Simulation summary

KO3Br (R3m) by PBEsol (remark: without LO-TO splitting) → highest-frequency Γ mode without LO–TO splitting 770 cm⁻¹
berlinite (AlPO$_{4}$) by rSCAN → formation enthalpy -2.94 eV/atom [experiment: formation enthalpy = -1733.4 kJ/mol, or -2.9942 eV/atom (berlinite, 298.15 K)]
SiGe (Imm2) by SCAN → calculated electronic band gap 0.75 eV [experiment: Si0.5Ge0.5 (alloy, amorphous): optical gap = 1.45 eV (film, hydrogenated a-Si,Ge:H, about 50 at.% Ge, glow discharge, Tauc plot)]
YHg (Pm-3m) by PBE → V/N 25.9 Å³/atom [experiment: volume = 24.96 Å³/atom (diffraction)]
BN (P-6m2), -3% biaxial strain in the (0001) plane by HSE06@PBE → calculated direct band gap 6.053 eV [experiment: BN (hexagonal (h-BN), P63/mmc): smallest direct gap = 6.45 eV (film, doped, 300 K, photocurrent excitation spectroscopy)]
Ta$_{2}$Mo$_{4}$CN$_{5}$ (P3m1), -1% biaxial strain in the (0001) plane by PBE → perpendicular strain ε$_{⊥}$ along the (0001) normal 0.530 %
wurtzite AlN (P63mc), -0.8% biaxial strain in the (10-10) plane by WC → effective mass of electrons 0.30 m_0
InGaSSe (P-6m2), -3% uniaxial strain along [0001] by GW (G₀W₀@PBE) → calculated electronic band gap 1.08 eV
hcp Rh (P63/mmc), at 6 GPa by PBEsol → near-Fermi-level density of states (DOS, window half-width ≈ 0.2 eV) 1.561 states/eV per atom, ⟨v$_{F}$⟩ 4.018 10⁵ m/s
Pb$_{3}$ZrO$_{5}$ (I4/mcm) by PBEsol → V/N 16.0 Å³/atom
PtNiGe2 (Pmc21) by PBE → a-axis lattice constant 3.606 Å, lattice parameter b 6.067 Å, c-axis lattice parameter 5.583 Å, crystal density 10.85 g/cm³, mean nearest-neighbour (NN) spacing 2.424 Å, shortest Ge nearest-neighbour distance 2.409 Å
Sn4Ge3Si5 (Cm), +1% biaxial strain in the (100) plane by GFN1-xTB (tight binding) → strain energy E$_{s}$ 1.347 meV atom⁻¹, average in-plane stress (tensile positive) 0.764 GPa